Computed values

According to PET-OMAD-S (machine-learned potential), cubic zinc(II) sulfide (+0.8% uniaxial strain along [001]) has a lowest Γ-point phonon frequency excluding acoustic modes (imaginary reported as negative) of 276.5 cm-1.

At the DFT (PBEsol) level, Fe2CoNi [P4mm] (+1.5% uniaxial strain along [100], other dimensions held) (remark: doubtful) shows a strain energy of 1.845 meV per atom.

According to r2SCAN meta-GGA, In2GaAs3 [P3m1] has a cell volume per atom of 26.6 Å³/atom.

At the HSE06@PBE level, wurtzite cadmium(II) sulfide (+1% biaxial strain in the (10-10) plane) shows a calculated VBM–CBM gap of 2.04 eV. Experiment gives unstrained CdS (P63mc) a band gap of 2.5 eV (298 K).

According to DFT (PBE), BaSrTi2O6 [P4/mmm] (+3% uniaxial strain along [001]) has an average electron effective mass of 0.59 m_e.

At the DFT (PBE) level, dicesium chromium tetrachloride [I4/mmm] (+1% biaxial strain in the (001) plane) shows a cell volume per atom of 33.3 Å³/atom.

According to DFT (PBE), ZrMoN2 [P-3m1] has an a-axis length of 2.970 Å, a cell parameter along the c axis of 5.848 Å, a crystal density of 7.997 g/cc and a nearest-neighbor distance averaged over all atoms of 2.229 Å.

According to DFT (PBE), PbSiGe2 [P3m1] (at 6 GPa) has a change in cell volume of -9.240 %.

According to DFT-LDA, Mg3Cd4HgSe8 [Pm] (+2% biaxial strain in the (010) plane) has an average electron effective mass of 0.08 m_e.

According to GFN1-xTB (tight binding), HfSi2N4 [P2_1/m] has a calculated VBM–CBM gap of 1.36 eV.

According to PBE+D3(BJ), W3VS8 [P-6m2] (-1.5% biaxial strain in the (0001) plane) has an a-axis length of 3.103 Å, a cell parameter along the c axis of 24.08 Å, a crystal density of 7.101 g/cc, a nearest-neighbor distance averaged over all atoms of 2.381 Å, a minimum first-shell distance around V of 2.331 Å and a longest V bond length in the first coordination shell of 2.331 Å.

At the DFT (PBE) level, ZrSiSe4 [Cmmm] shows a DOS within ~0.2 eV of E_F of 0.178 states/eV per atom.

At the DFT (PBE) level, NaFeAs [P4/nmm] (-2% uniaxial strain along [001]) (remark: doubtful; without LO-TO splitting) shows a highest-frequency Γ mode without LO–TO splitting of 297 cm-1. Measurements on unstrained NaFeAs (P4/nmm) find a highest zone-centre phonon of 281 cm⁻¹ (single crystal, polarised Raman scattering).

At the DFT (PBEsol) level, CsCu2Br3 [Cmcm] shows a cell volume per atom of 27.9 Å³/atom. Measurements on it find a volume of 29.52 Å³/atom (diffraction).

At the MACE-MPA-0 (machine-learned potential) level, BaCuZrO4 [I4mm] shows a cell volume per atom of 14.0 Å³/atom.

According to r2SCAN+D3(BJ)-ATM, aluminum trichloride [C2/m] has a cell volume per atom of 22.4 Å³/atom. Experimentally, AlCl3 (C2/m) has a volume of 22.09 Å³/atom (diffraction).

According to PET-OMAD-S (machine-learned potential), tetragonal zirconium trialuminide (at 7.5 GPa) has a cell volume per atom of 15.9 Å³/atom. When ZrAl3 (I4/mmm) at ambient pressure is measured, the volume is 17.26 Å³/atom (diffraction).

According to HSE06@PBE, CdAl2Te4 [Fd-3m] has a calculated E_g^dir of 1.451 eV.

At the r2SCAN+D3(BJ) level, In2NbSbO8 [Cm] (remark: doubtful: it includes the strain energy of another functional's geometry) shows an E_form of -2.03 eV/atom.

At the rVV10 level, Ta2Re2SeTe7 [P3m1] shows an E_form of -0.02 eV/atom.

At the DFT (PBEsol) level, cubic indium mononitride (remark: without LO-TO splitting) shows a highest-frequency Γ mode without LO–TO splitting of 456 cm-1. As measured, InN (F-43m) has a highest zone-centre phonon of 457 cm⁻¹ (film, Raman scattering).

According to SevenNet-0 (machine-learned potential), Zr12MnCoTe4 [P-62m] (+2% biaxial strain in the (0001) plane) has a cell volume per atom of 21.9 Å³/atom.

At the WC level, double perovskite La2CrFeO6 [R-3] (remark: not the ground state) shows a magnetic moment of 0.76 μ_B/atom.

At the DFT (PBEsol) level, zinc metasilicate [C2/m] (remark: doubtful) shows an orientationally averaged effective hole mass (harmonic average) of 0.991 m_e.

At the r2SCAN+rVV10 level, WVSe4 [P2_1/c] (spins alternating (001) planes) shows a magnetic moment of 0.00 μ_B/atom.

At the PET-OMat-S (machine-learned potential) level, Gd2Au2GaBi [P-6m2] shows an E_form of -0.67 eV/atom.

According to DFT (PBEsol), PbCaTi2O6 [P4/mmm] (at 4.5 GPa) has a cell volume per atom of 11.4 Å³/atom.

According to GLLB-SC, ZnGaAlO4 [Imma] has a calculated E_g^dir of 5.598 eV.

At the DFT (PBEsol) level, Sr3Ru2O7 [I4/mmm] (-1.5% uniaxial strain along [110]) shows an a-axis length of 3.852 Å, a cell parameter along the c axis of 20.67 Å, a crystal density of 6.248 g/cc, a nearest-neighbor distance averaged over all atoms of 2.101 Å, a minimum first-shell distance around O of 1.926 Å and a longest O bond length in the first coordination shell of 2.040 Å. Experiment gives unstrained Sr3Ru2O7 (I4/mmm) a = 3.89, c = 20.552 Å (diffraction).

According to DFT (PBEsol), rutile-type silicon(IV) oxide (-1.2% uniaxial strain along [110]) (remark: without LO-TO splitting) has a highest-frequency Γ mode without LO–TO splitting of 941 cm-1. Measurements on unstrained SiO2 (P42/mnm) find a highest zone-centre phonon of 966.2 cm⁻¹ (Raman).

At the DFT-LDA level, Ti3NiSi4 [Pmm2] shows a DOS within ~0.2 eV of E_F of 0.567 states/eV per atom.

According to r2SCAN meta-GGA, magnesium titanium trioxide [R3m] has a lowest Γ-point phonon frequency excluding acoustic modes (imaginary reported as negative) of -92.21 cm-1.